First-principles data

| Crystal | Symmetry | Case | Functional | Remark | Result | lab value |
|---|---|---|---|---|---|---|
| GaAl2PAs2 | Imm2 | (010) surface, 6.0 Å film | PBE+SOC | - | conduction band minimum below the vacuum level 4.87 eV | - |
| orthorhombic GeS | Pnma | sheet, 2 layers | rev-vdW-DF2 | - | calculated band-gap energy 1.40 eV | GeS (Pnma): band gap = 1.6 eV (nanostructure, 60 layers, absorption edge) |
| tetragonal Si<sub>3</sub>GeO<sub>8</sub> | #115 | - | MACE-MPA-0 (machine-learned potential) | doubtful: the cell and its end members may not have kept one structure | mixing energy relative to SiO<sub>2</sub> and GeO<sub>2</sub> in the Fd-3m structure 5.189 meV atom⁻¹ | - |
| orthorhombic rubidium potassium mercury oxide RbKHgO<sub>2</sub> | #63 | - | HSE06@PBE | - | calculated band-gap energy 3.66 eV | - |
| 2H-moly disulfide | #194 | H<sub>i</sub><sup>0</sup>, (0001)-oriented, in-plane biaxial strain of +2.4%, supercell size 24 atoms | PBE+D3(BJ) | - | largest displacement magnitude among host-lattice atoms 0.054 Å | - |
| tetragonal germanous oxide (GeO) | #129 | nanosheet, 5-layer-thick film | rev-vdW-DF2 | - | ionization potential 5.05 eV | - |
| trigonal GaInPSb | #156 | - | PBE | - | volume per atom 28.2 Å^3/atom | - |
| tetragonal tin lead sulfide SnPbS<sub>2</sub> (110) surface | #123 | thickness t = 8.7 Å | PBEsol | - | surface energy σ 0.32 J/m^2 | - |
| InAlO3 | Cm | - | mBJ | - | electron band mass 0.38 m₀ | - |
| trigonal scandium copper aluminum oxide ScCu<sub>2</sub>AlO<sub>4</sub> (11-20) surface | #164 | thickness t = 4.5 Å | LDA | - | surface energy σ 1.40 J/m^2 | - |
| hexagonal tin molybdenum sulfide SnMoS<sub>4</sub> | #187 | Bi<sub>Sn</sub>, -2% (0001) epitaxial strain, dopant fraction 1/4 | PBE+D3(BJ) | - | length of lattice vector a 3.300 Å; lattice parameter c 12.11 Å; doped-site bond distance d<sub>avg</sub>, averaged over the 6 nearest neighbours 2.649 Å; relative change in mean atomic volume 1.240 % | - |
| orthorhombic cobalt nickel silicide CoNiSi<sub>2</sub> (100) surface | #31 | thickness t = 4.7 Å | PET-OMat-S (machine-learned potential) | - | surface energy σ 1.88 J/m^2 | - |
| rhombohedral magnesium aluminum niobium oxide Mg<sub>2</sub>AlNbO<sub>6</sub> | #146 | - | PBE | - | calculated maximum bandgap in the neighbourhood of the Fermi energy 3.937 eV; calculated energy gap between occupied and unoccupied states 3.937 eV | - |
| Al2In2P3As | Amm2 | - | PBEsol | - | mean bond length at the Al site for 4-fold coordination 2.409 Å | - |
| orthorhombic V-Pt-Ni compound VPtNi (110) surface | #47 | thickness t = 6.4 Å | PBE | doubtful: it includes the strain energy of another functional's geometry | surface energy σ 2.17 J/m^2 | - |
| triclinic vanadium molybdenum sulfide VMoS<sub>4</sub> | #2 | - | r²SCAN+rVV10 | - | volume per atom 17.5 Å^3/atom | - |
| CuPt-ordered InAlP<sub>2</sub> (11-20) surface | - | thickness t = 6.0 Å | PET-MAD-S 1.6 (machine-learned potential) | - | surface energy σ 0.87 J/m^2 | - |
| InSbSeTe2 | R3m | - | PET-MAD-S 1.6+D3(BJ) (machine-learned potential) | - | lowest zone-centre optic mode frequency (negative when imaginary) 44.05 cm-1 | - |
| rhombohedral Sb<sub>2</sub>STe<sub>2</sub> | #160 | nanosheet, 2-layer-thick film | HSE06@PBE | - | calculated band-gap energy 0.63 eV | - |
| palladium ditelluride (PdTe<sub>2</sub>) | - | slab cut parallel to the (10-10) plane, with a thickness of about 10 Å | PBEsol | - | calculated band-gap energy 0.00 eV | - |
| tetragonal Co-Pt-Cu compound Co<sub>3</sub>Pt<sub>2</sub>Cu<sub>3</sub> | #115 | Ir<sub>Pt</sub> (next to 4 Co and 8 Cu), 25% Ir doping | WC | - | density of states N(E) averaged over approximately E<sub>F</sub> ± 0.4 eV 1.059 states/eV per atom; spin polarization near the Fermi level -58.26 %; total spin magnetic moment of the cell 12.91 μB; maximum site-projected spin moment 1.889 μB | - |
| orthorhombic silicon(IV) oxide (SiO<sub>2</sub>) | #33 | (010) surface, thickness t = 7.0 Å | PBE | - | ionization potential 7.99 eV | SiO2 (amorphous): ionisation energy = 9.4 eV |
| trigonal Pt<sub>3</sub>S<sub>2</sub>Se<sub>4</sub> | #164 | - | PBE | - | density of states N(E) averaged over approximately E<sub>F</sub> ± 0.4 eV 0.212 states/eV per atom | - |
| TiCrC2 | R-3m | neutral Cr vacancy, 28-atom cell, from the pure elements | PET-OMat-S (machine-learned potential) | - | formation energy 4.40 eV | - |